With r2SCAN meta-GGA, we obtain for orthorhombic CaTiO3 a volume per atom of 11.1 Å3/atom. As measured, it has a volume of 11.18 Å³/atom (298 K, diffraction). With r2SCAN meta-GGA, we obtain for NbInSn (space group P2/m) (ISPIN = 1) a volume per atom of 21.6 Å3/atom. With r2SCAN meta-GGA, we obtain for ScTi2Mn (space group F-43m) (ISPIN = 1) a volume per atom of 16.2 Å3/atom. With r2SCAN meta-GGA, we obtain for Sr4CoN3 (space group P21/c) a volume per atom of 20.8 Å3/atom. Calculations on Li2Mn(O2)3 (space group R-3) with r2SCAN+U yield a volume per atom of 9.7 Å3/atom. Calculations on GaTi3O6 (space group C2/m) with r2SCAN+U yield a volume per atom of 12.4 Å3/atom. Calculations on Y4O5 (space group P-43m) with r2SCAN meta-GGA yield a volume per atom of 16.8 Å3/atom. With r2SCAN meta-GGA, we obtain for BaTi5GaN2 (space group Pbcm) a volume per atom of 19.2 Å3/atom. Calculations on SrAl3B (space group P4/mmm) with r2SCAN meta-GGA yield a volume per atom of 18.1 Å3/atom. With r2SCAN+rVV10, we obtain for SrGe2 (space group P63/mmc) a volume per atom of 26.1 Å3/atom. In the lab, SrGe2 (P-3m1) shows a volume of 25.11 Å³/atom (diffraction). With r2SCAN+rVV10, we obtain for La2(Te2O4)(SO4)2 (space group P21/c) a volume per atom of 14.7 Å3/atom. With r2SCAN meta-GGA, we obtain for Co9Ge (space group R32) a volume per atom of 11.2 Å3/atom. With r2SCAN meta-GGA, we obtain for Hf5Ti2B2 (space group Pmn21) a volume per atom of 17.0 Å3/atom. Calculations on PbZr3O2 (space group P-4m2) with r2SCAN+rVV10 yield a volume per atom of 16.9 Å3/atom. With r2SCAN+rVV10, we obtain for NiTi2Te5 (space group Cmcm) a volume per atom of 26.6 Å3/atom. With HSE06+D3, we obtain for ZnTe (space group R3m) a volume per atom of 27.5 Å3/atom. Experimentally, ZnTe (F-43m) has a volume of 28.08 Å³/atom (diffraction). With r2SCAN+U, we obtain for Cu3O4 (space group P21/c) a volume per atom of 10.1 Å3/atom. With r2SCAN meta-GGA, we obtain for Ta7Si (space group P4/mbm) a volume per atom of 17.5 Å3/atom. Calculations on AsSe2 (space group P21) with r2SCAN meta-GGA yield a volume per atom of 27.5 Å3/atom. Calculations on Co2In2Si3 (space group R-3m) with r2SCAN meta-GGA yield a volume per atom of 16.0 Å3/atom. With r2SCAN+rVV10, we obtain for BiMg3O5 (space group P-1) a volume per atom of 11.1 Å3/atom. With r2SCAN+rVV10, we obtain for GaP3N6 (space group P-1) a volume per atom of 11.7 Å3/atom. Calculations on Ni2SiO5 (space group C2) with r2SCAN+U yield a volume per atom of 12.3 Å3/atom. Calculations on BaB3C2N (space group C2) with r2SCAN meta-GGA yield a volume per atom of 13.3 Å3/atom. Calculations on MgMo2O4 (space group P2/m) with r2SCAN+U yield a volume per atom of 11.7 Å3/atom. Calculations on RuV2O6 (space group P21/c) with r2SCAN+U+rVV10 yield a volume per atom of 10.1 Å3/atom. Calculations on CoMnFeCrN4 (space group P4/nmm) with r2SCAN meta-GGA yield a volume per atom of 8.7 Å3/atom. With r2SCAN+rVV10, we obtain for TbSn3Bi5 (space group P2/m) (ISPIN = 1) a volume per atom of 31.0 Å3/atom. With r2SCAN+U, we obtain for NiSc3O6 (space group P-1) a volume per atom of 11.2 Å3/atom. With r2SCAN meta-GGA, we obtain for Cs2HgSn (space group I-4c2) a volume per atom of 47.0 Å3/atom. With r2SCAN+rVV10, we obtain for ZrAu2AsP (space group Pmmn) a volume per atom of 17.7 Å3/atom. Calculations on MnSiN2 (space group I-42d) with r2SCAN meta-GGA yield a volume per atom of 10.6 Å3/atom. Experiment gives MnSiN2 (Pna21) a volume of 10.83 Å³/atom (diffraction).